Computed values

When CaCu$_{2}$O$_{4}$ [Pmna] is calculated with SCAN+rVV10 (remark: doubtful: it includes the strain energy of another functional's geometry), the formation energy is -1.54 eV atom⁻¹.

We ran GGA-PBEsol on In$_{5}$N$_{4}$P [R3m] and found that its density of states within about 0.2 eV of the Fermi energy is 0.064 states/eV per atom, its arithmetic mean of the Voigt and Reuss shear moduli is 39.71 GPa, its Hill-averaged Young's modulus is 106.6 GPa, its C$_{11}$ is 176.4 GPa, its C$_{12}$ is 84.88 GPa and its C$_{13}$ is 71.13 GPa.

We ran GGA-PBEsol on Ta$_{3}$Se$_{12}$I [P4/mnc] and found that its mass per unit volume is 6.411 g/cm³, its average nearest-neighbor distance is 2.490 Å, its lattice parameter a is 9.385 Å, its c-axis length is 19.03 Å and its avg. distance from Ta to its 8 NNs is 2.647 Å. As measured, Ta3Se12I (P4/mnc) has a = 9.47, c = 19.049 Å (single crystal, 300 K, single-crystal X-ray diffraction).

When Cs$_{2}$As$_{2}$P [Fmmm] is calculated with rSCAN (remark: doubtful: it includes the strain energy of another functional's geometry), the formation energy is -0.55 eV atom⁻¹.

When CoPdNi$_{4}$ [P3m1] is calculated with PBEsol+DMFT, the largest screened d-shell local moment in the paramagnetic phase is 1.201 μB, the maximum instantaneous local moment of a d shell is 1.751 μB and the QP mass enhancement is 2.538.

We ran GGA-PBEsol on the (001) surface of Ra2AuO3 [Immm] (13.4 Å film) and found that its surface formation energy is 0.48 J/m^2.

When neutral $\mathrm{Pt_{Hf}}$ (next to 6 S) in Hf$_{2}$PtS$_{4}$Se$_{2}$ [P3m1] (36 atoms/cell) is calculated with MN15, the calculated largest E$_{g}$ near the Fermi energy is 2.350 eV and the calculated HOMO-LUMO gap is 2.350 eV.

When the (101) surface of Ti5Rh4Pt [P4/mmm] (5.7 Å film) is calculated with GGA-PBEsol, the work function is 4.21 eV.

When Ni$_{3}$Si$_{4}$(010) [C2/m] (t$_{film}$ = 7.2 Å) is calculated with DFT-LDA, the density of states within about 0.2 eV of the Fermi energy is 0.515 states/eV per atom.

We ran r²SCAN on neutral $\mathrm{In_{Al}}$ (site 2 of 4) in In$_{3}$GaAl$_{4}$As$_{8}$ [Pm] (32 atoms/cell) and found that its average outward breathing displacement of the defect's nearest neighbours is 0.137 Å and its largest host-atom relaxation distance is 0.141 Å.

We ran HISS+SOC on Al$_{5}$In$_{2}$GaSb$_{4}$As$_{4}$ [P1] and found that its cell volume per atom is 27.6 Å³ per atom.

We ran EV93 on a sheet of BaSbSe$_{2}$F [P2$_{1}$/c] (2-layer slab) and found that its hole effective mass (harmonic mean over directions) is 1.438 m_0.

When neutral $\mathrm{Sn_{Ge}}$ in Sn$_{2}$GeSi$_{5}$ [Cmm2] (supercell size: 32 atoms, reference: pure elements) is calculated with DFT-LDA (remark: doubtful: it includes the strain energy of another functional's geometry), the energy of formation is 0.18 eV.

When CoCrP$_{2}$ [P2$_{1}$/m] is calculated with GGA-PBEsol, the density of states within about 0.2 eV of the Fermi energy is 0.607 states/eV per atom.

We ran r²SCAN on neutral $\mathrm{P_{i}}$ in In$_{5}$AlP$_{6}$ [C2] (supercell size: 36 atoms, reference: pure elements) and found that its energy of formation is 3.06 eV.

When TiHfZr$_{7}$ [P$\bar{6}$m2] is calculated with HSE, the formation energy is 0.02 eV atom⁻¹.

When SrAg$_{2}$GaSi [I4mm] is calculated with HSE, the density of states within about 0.2 eV of the Fermi energy is 0.305 states/eV per atom.

When neutral $\mathrm{V_{Sb}}$ in La$_{4}$SnSbSe$_{2}$ [P2/m] (supercell size: 32 atoms, reference: pure elements) is calculated with r²SCAN, the energy of formation is 3.87 eV.

When a neutral Te-on-Hf antisite (11-fold site) in Hf6PtTe2 [P31m] (27-atom cell, from the pure elements) is calculated with PET-OMat-S (machine-learned potential), the energy of formation is 0.49 eV.

We ran GGA-PBEsol on BaSr$_{2}$Te$_{2}$S [C2/c] and found that its calculated VBM–CBM gap is 1.53 eV.

We ran r²SCAN on ScPdAuZn(110) [F$\bar{4}$3m] (t$_{film}$ = 9.0 Å) (remark: doubtful: the k-mesh, or the interpolation on it, may be too coarse) and found that its density of states within about 0.2 eV of the Fermi energy is 0.476 states/eV per atom.

We ran GGA-PBEsol on TiNbNi2 [Imma] and found that its density of states within about 0.4 eV of the Fermi energy is 0.753 states/eV per atom, its arithmetic mean of the Voigt and Reuss shear moduli is 71.16 GPa, its Hill-averaged Young's modulus is 189.5 GPa, its highest phonon frequency at q = 0 for the cell used in the calculation is 278.1 cm⁻¹, its excess enthalpy over a mechanical mixture of P4/nmm TiNi and P4/nmm NbNi is -39.44 meV atom⁻¹ and its Poisson's ratio (Hill) is 0.332.

When the (101) surface of Y4AgZn [P4/mmm] (10.2 Å film) is calculated with HISS, the calculated VBM–CBM gap is 0.00 eV.

We ran r2SCAN+rVV10 on a sheet of W$_{3}$MoS$_{7}$Se [Pm] (2-layer slab) (remark: doubtful) and found that its E$_{vac}$ − E$_{CBM}$ is 3.98 eV.